Calculated properties

formula  space group  functional  remark  magnetization M [μB/atom]  lab value
lacunar spinel GaV4Se8  F-43m  PBEsol  -  0.4  GaV4Se8 (rhombohedral distorted lacunar spinel, R3m): saturation moment per atom = 0.06538 μB (1.8 K, SQUID magnetometry)
barium nickel fluoride BaNiF<sub>4</sub>  Cmc2<sub>1</sub>, orthorhombic  PBE+D3  in its own antiferromagnetic order  0.0  -
L12 Pd<sub>3</sub>Fe  -  BLYP  -  1.1  saturation moment per atom = 1.09 μB (Cu3Au type, 0 K, ordered state)
hexagonal MnYO<sub>3</sub>  P6<sub>3</sub>cm, hexagonal  r2SCAN0  -  0.3  MnYO3 (hexagonal, P63cm): saturation moment per atom = 0.04 μB (in a saturating field, average per Mn over oxygen-deficient strained film on Al2O3 with coexisting ferromagnetic and antiferromagnetic regions, SQUID magnetometry)
A15 AlNb<sub>3</sub>  Pm-3n, cubic  RPBE  -  0.0  -
Co2MnSn  Fm-3m  r2SCAN0  in its own antiferromagnetic order  0.0  saturation moment per atom = 1.27 μB (saturation magnetisation)
2-MnP<sub>4</sub>  -  r2SCANh  -  0.0  -
manganese boride Mn<sub>3</sub>B<sub>4</sub>  Immm, orthorhombic  LAK  -  1.1  -
chromium boride Cr<sub>3</sub>B<sub>4</sub>  Immm, orthorhombic  BLYP  -  0.0  -
A15 V3Ge  Pm-3n  revPBE+D3  -  0.0  -
titanium bromide TiBr<sub>2</sub>  P-3m1, trigonal  rev-vdW-DF2  in its own antiferromagnetic order  0.0  -
Heusler SnVNi<sub>2</sub>  -  PBE+D3  in its own antiferromagnetic order  0.0  -
Gd-Pt compound GdPt<sub>2</sub>  Fd-3m, cubic  r2SCAN  -  2.4  net moment = 2.33 μB/atom (roughly, by magnetic measurements)
heazlewoodite (Ni<sub>3</sub>S<sub>2</sub>)  -  rVV10  -  0.0  -
holmium orthoferrite (FeHoO<sub>3</sub>)  -  r2SCAN+U  in its own antiferromagnetic order; 4f moments left out  0.0  saturation moment per atom = 0.0082 μB (orthoferrite, in a saturating field, weak ferromagnetic moment of canted antiferromagnet)
R-phase FeBiO<sub>3</sub>  -  PBE+D3  in its own antiferromagnetic order  0.0  FeBiO3 (perovskite): saturation moment per atom = 0.01 μB (in a saturating field, 5 K, weak ferromagnetism of canted antiferromagnet, epitaxial film, SQUID magnetometry)
pyrite-type RhSe<sub>2</sub>  Pa-3, cubic  r2SCAN+D4  -  0.0  -
Ce-Pt compound CePt<sub>2</sub>  Fd-3m, cubic  HSEsol  in its own antiferromagnetic order  0.0  -
cubic Laves phase Fe<sub>2</sub>Lu  -  HSEsol  -  1.4  saturation moment per atom = 0.99 μB (4.2 K, saturation magnetization)
rock-salt VN  Fm-3m, cubic  rVV10  in its own antiferromagnetic order  0.0  -
Ti<sub>2</sub>Na<sub>2</sub>Sb<sub>2</sub>O  I4/mmm, tetragonal  PBE  in its own antiferromagnetic order  0.0  -
chromium gallium carbide Cr<sub>2</sub>GaC  P6<sub>3</sub>/mmc, hexagonal  HSE06+D3  in its own antiferromagnetic order  0.0  -
nickel oxide NiO  Fm-3m, cubic  optB86b-vdW  in its own antiferromagnetic order  0.0  -
vanadium germanide V<sub>5</sub>Ge<sub>3</sub>  I4/mcm, tetragonal  RPBE  -  0.0  -
Sc-Al compound Sc<sub>2</sub>Al  P6<sub>3</sub>/mmc, hexagonal  PBE+D3  -  0.0  -
spinel Cr<sub>2</sub>MnS<sub>4</sub>  -  OFR2  -  0.1  net moment = 0.176 μB/atom (roughly, in a non-collinear structure of the Yafet–Kittel type, at 1.8 K, by SQUID magnetometry, on a single crystal)
C40 NbSi<sub>2</sub>  -  RPBE  -  0.0  -
Mn-Ga compound MnGa<sub>4</sub>  Im-3m, cubic  PBE+D3  in its own antiferromagnetic order  0.0  -
lanthanum nickel oxide La<sub>4</sub>Ni<sub>3</sub>O<sub>10</sub>  Cmce, orthorhombic  r2SCAN0  -  0.2  -
Cu3CdTi4O12  Im-3  PBE0  in its own antiferromagnetic order  0.0  -
PbFeO<sub>4</sub>B  Pnma, orthorhombic  r2SCANh  in its own antiferromagnetic order  0.0  -
B2 IrZr  -  vdW-DF-cx  -  0.0  -